Computed values

Experiment gives BaTiO3 (Pm-3m) a volume of 12.89 Å³/atom (diffraction). Within GGA-PBE, cubic BaTiO3 is found to have a V/N of 13.1 Å³/atom.

Within LAK, a neutral scandium vacancy in trigonal scandium copper aluminum oxide ScCu2AlO4 (space group P-3m1) (32-atom cell, chemical potentials of the pure elements) (remark: doubtful: it includes the strain energy of another functional's geometry) is found to have a formation enthalpy of 10.73 eV.

A neutral vanadium-on-tantalum antisite in cubic TaV4Mo intermetallic (space group F-43m) (24-atom cell, chemical potentials of the pure elements) was studied in GGA-PBE (remark: doubtful: it includes the strain energy of another functional's geometry), where its formation enthalpy equals 0.54 eV.

Within DFT-LDA, a free-standing 2D crystal of tetragonal copper tin oxide CuSnO2 (space group P4mm) (3-layer) (remark: doubtful) is found to have an electronic DOS in a window of about ±0.2 eV centered on the Fermi energy of 0.314 states/eV per atom.

monoclinic Mo2SSe2Te (space group P2_1/m) was studied in r2SCAN+D3(BJ), where its hole conductivity effective mass (directional harmonic mean) equals 1.113 m_e.

Within PW91, a (111)-oriented Cu3Au-type Au3Li surface (6.9 Å thin film) is found to have a workfunction of 4.65 eV.

orthorhombic CoPt2Ni intermetallic (space group Cmmm) was studied in MACE-MPA-0 (machine-learned potential), where its bulk modulus B_0 equals 228 GPa.

Within GGA-PBE, a (110)-oriented cubic C surface (space group Fd-3m) (d_slab = 5.0 Å, hydrogen termination) is found to have a CBM depth below vacuum of 1.17 eV.

Within GGA-PBE, a neutral fluorine vacancy in matlockite (PbFCl) (space group P4/nmm) (supercell of 24 atoms) is found to have a cell spin magnetic moment of 0.999 μ_B and a largest local magnetic moment (spin contribution) of 0.104 μ_B.

Sr2F3Cl (space group R3m) was studied in PET-MAD-S 1.6 (machine-learned potential), where its elastic stiffness coefficient c44 equals 15.50 GPa.

Within revTPSS, a neutral boron vacancy (site 1 of 2) in hexagonal rhenium ruthenium boride ReRuB4 (space group P-6m2) (supercell of 24 atoms) is found to have an electronic DOS in a window of about ±0.4 eV centered on the Fermi energy of 0.286 states/eV per atom.

When Si3N4 (phase not stated) is measured, the mean surface energy is 1.8 J/m² (powder, clean, not oxidised). The (0001) surface of β-Si3N4 (space group P63/m) (7.3 Å film) was studied in PBEsol+D3(BJ) (remark: doubtful: it includes the strain energy of another functional's geometry), where its surface formation energy equals 3.23 J m⁻².